Calculated properties

Calculations on AgCuNiSn in F-43m with PBE yield a frequency of the lowest Γ-point optical mode (negative values denote imaginary frequencies) of 121.3 cm^-1.
Calculations on the (010) surface of GeSiO4 in Cmmm (15.3 Å film) with PBEsol yield a valence band maximum below the vacuum level of 7.7 eV.
Calculations on N_i× in ordered Al0.75Ga0.25N in Pm-3m (32-atom supercell) with HSEsol yield a calculated largest gap near E_F of 2.023 eV, a calculated E_gap (HOMO-LUMO) of 0.000 eV, a total spin magnetic moment of the cell of 1 Bohr magnetons and a largest on-site spin moment of 0.245 Bohr magnetons. In experiments on Al0.75Ga0.25N (alloy, P63mc), the band gap is 5.2 eV (film, doped, 295 K, photoluminescence).
With PBE, we obtain for a sheet of VHfS4 in P2/m (1 layer) (remark: doubtful: it includes the strain energy of another functional's geometry) a formation enthalpy of -1.2 eV atom⁻¹.
With PBE+D3(BJ), we obtain for a free-standing 2D crystal of ordered In0.5AlGa0.5Se3 in Cm (1-layer) a mean nearest-neighbour distance of 2.437 Å, a z_max − z_min of the atomic positions of 6.231 Å, a lattice parameter along the a axis of 3.767 Å and a lattice constant b of 7.272 Å.
Calculations on the (0001) surface of V2Mn in P-3m1 (13.0 Å film) with PBE (remark: doubtful) yield a specific surface energy of 2.8 J/m².
With PBEsol, we obtain for Se_C in CHf3N3Zr in R3m (1 out of 4) a density of states within about 0.4 eV of the Fermi energy of 0.284 states/eV per atom.
With PBE, we obtain for V_Ir× (6-fold site) in Ir7Sc4Si6 in Im-3m (34 atoms per supercell, pure elements as reference) a ΔE_f of 5.3 eV.